Calculated properties

Within PET-OMat-S (machine-learned potential), tantalum tungsten molybdenum phosphide (TaWMo₂P₄) (Amm2) (+1% biaxial strain in the (001) plane) is found to have a V/N of 15 A^3/atom. A two-dimensional crystal of Zr₂SSe₂Te (-1% biaxial strain in its plane) was studied in PBE (remark: doubtful), where its work function Φ equals 5.1 eV. yttrium scandium indium nitride (YSc₂InN₄) (I4̄m2) was studied in PBEsol, where its V/N equals 12 A^3/atom. Within MS2, wurtzite SiGe (P6₃mc) is found to have a V/N of 21 A^3/atom. intermetallic Na₂CdPb (F4̄3m) was studied in PBE, where its lattice constant a equals 7.506 Å, its crystallographic density D_x equals 5.742 g/cm^3 and its mean NN distance equals 3.250 Å. When it is measured, a = 7.39 Å (diffraction). Si2CGe (P3m1) was studied in optB86b-vdW, where its V/N equals 15 A^3/atom. Within PET-OMat-S (machine-learned potential), Cd2Hg2SSeTe2 (Pmm2) is found to have a B_0 of 39 GPa. Within r²SCAN, indium bismuth sulfide (InBiS₂) (P6̄m2) is found to have a V/N of 29 A^3/atom. AgGaSeTe (R3m) was studied in PBE+D3(BJ), where its crystallographic density D_x equals 6.440 g/cm^3, its mean NN distance equals 2.570 Å, its lattice constant a equals 3.671 Å, its c-axis length equals 25.47 Å and its mean distance d_avg of the 4 nearest atoms from the Ag site equals 2.734 Å. Sr₂SnZrS₂O₄ (I4/m) was studied in LDA, where its crystallographic density D_x equals 5.228 g/cm^3, its mean NN distance equals 2.303 Å, its lattice constant a equals 5.719 Å, its c-axis length equals 9.970 Å and its mean distance d_avg of the 4 nearest atoms from the Sn site equals 2.073 Å. Within PBE, ScInO3 (Cm) is found to have a heat of formation of -2.5 eV atom⁻¹. cobalt tungsten molybdenum oxide (Co₂WMoO₈) (C2/m) was studied in PBE+U, where its largest single-site spin moment (m_max) equals 2.740 μ_B. Within r2SCAN+D3(BJ)-ATM, ZrSiC₂ (P3m1) (+1.6% biaxial strain in the (0001) plane) (remark: doubtful) is found to have an average high-frequency dielectric constant of 12.43 and a static refractive index n(0) averaged over directions of 3.525. Within PBE, intermetallic Mn₆Rh₂Zn₅ (I4̄2m) is found to have a largest single-site spin moment (m_max) of 3.390 μ_B. Within PBE0@PBE, a two-dimensional crystal of In₃Al₂GaSe₄Te₂ (+1.5% uniaxial strain along a shortest lattice vector) is found to have a calculated bandgap of 3.0 eV. Within LDA, Cd2Br3I (P-6m2) is found to have a lowest zone-centre optic mode frequency (negative when imaginary) of -39.71 cm^-1. Within MACE-MPA-0 (machine-learned potential), intermetallic CoNiAl (P3m1) (-0.75% biaxial strain in the (10-10) plane) is found to have a V/N of 12 A^3/atom. SnSi4Ge5 (I-4m2) (-0.5% uniaxial strain along [110]) was studied in PET-MAD-S 1.6 (machine-learned potential), where its E_strained − E_unstrained equals 0.128 meV/atom and its uniaxial stress σ (positive in tension) equals -0.381 GPa. Within PBE+D3(BJ), SnSSe (Cm) is found to have a lattice constant a of 13.00 Å, a unit-cell edge length b of 7.506 Å, a c-axis length of 5.921 Å, a crystallographic density D_x of 5.282 g/cm^3, a mean NN distance of 2.638 Å and a cell angle beta (conventional cell) of 90.29 °. Within PBE, sodium tantalum niobium oxide (Na₃TaNb₂O₉) (P3̄m1) (+3% biaxial strain in the (0001) plane) is found to have a calculated bandgap of 1.6 eV. AgAuSe (P63/mmc) was studied in PBE+SOC (remark: doubtful: so small a gap may close between the k-points), where its calculated bandgap equals 0.0 eV. Within r²SCAN, WMoS₂Se₂ (Pm) is found to have a direction-averaged hole mass m_h (harmonic mean) of 0.724 m_e. Within PET-OMat-S (machine-learned potential), TaAs₂ (tantalum diarsenide) (C2/m) is found to have a V/N of 18 A^3/atom. Within GFN1-xTB (tight binding), rutile (titanium(IV) oxide) (-2.4% biaxial strain in the (100) plane) is found to have a calculated bandgap of 1.5 eV. When unstrained TiO2 (rutile, P42/mnm) is measured, the band gap is 3.0 eV (direct). Li₃FeN₂ (lithium nitridoferrate(III)) (Ibam) (+1% uniaxial strain along [010], other dimensions held) was studied in PBEsol, where its mean density of states in a window of roughly ±0.4 eV centred on E_F equals 0.369 states/eV per atom, its spin polarization near the Fermi level equals -33.02 %, its largest single-site spin moment (m_max) equals 0.647 μ_B, its E_strained − E_unstrained equals 0.445 meV/atom and its uniaxial stress σ (positive in tension) equals 2.395 GPa. Within PBE+U, Eu3Co3Zn (Cmcm) is found to have a magnetic moment of 2.7 μB per atom. Within PBEsol, iridium silicide (Ir₂Si) (P6₃/mmc) (at 10 GPa) (remark: without LO-TO splitting) is found to have a highest phonon wavenumber at q = 0 (without LO–TO splitting) of 388 cm^-1. Within r²SCAN, NbMoS₃Se (P3m1) is found to have a mean density of states in a window of roughly ±0.2 eV centred on E_F of 0.445 states/eV per atom. Within PBE, MgHfSi2O7 (C2) (remark: without LO-TO splitting) is found to have a highest phonon wavenumber at q = 0 (without LO–TO splitting) of 1116 cm^-1. indium gallium arsenide (In₄Ga₃As₇) (R3m) (R3m order with 14% unlike pairs) was studied in PET-OMAD-S+D3(BJ) (machine-learned potential), where its heat of formation equals -0.2 eV atom⁻¹. W₄S₇Se (P3m1) (-1% uniaxial strain along [11-20]) was studied in GFN1-xTB (tight binding) (remark: doubtful: it relaxed to a cell whose proportions differ from the given one's by over 8%), where its m_e* equals 0.62 m_e. InGa2As3 (P3m1) was studied in r²SCAN (remark: without LO-TO splitting), where its highest phonon wavenumber at q = 0 (without LO–TO splitting) equals 259 cm^-1.